Simulation summary

Compound & Symmetry & Method & Remark & Calculated band gap [eV] & experimental value \\
\hline
tetragonal Cu1 Ga1 Hg2 S4 & I4̄ & HSE06 hybrid DFT & - & 1.0 & - \\
cubic ordered Ga₀.₂₅Al₀.₇₅Sb & P4̄3m & QSGW & - & 1.4 & - \\
triclinic Ca8 In3 & P1̄ & r2SCAN meta-GGA & - & 0.0 & - \\
orthorhombic La3 O7 Sb1 & Cmcm & DD-r2SCANH with spin-orbit coupling & - & 5.8 & - \\
CdZn4Se5 & I-4 & HSE06 hybrid DFT & - & 2.2 & Cd0.2Zn0.8Se (alloy, zincblende, F-43m): band gap 2.37 eV (film, 300 K, spectroscopic ellipsometry) \\
triclinic Ag1 Ga3 N20 O56 & P1 & r2SCAN+rVV10 & - & 0.8 & - \\
orthorhombic Ga1 Ni3 Tm4 & Pmm2 & r2SCAN meta-GGA & 4f levels left out & 0.0 & - \\
K3MnO3 & P21/c & r2SCAN+U & - & 2.1 & - \\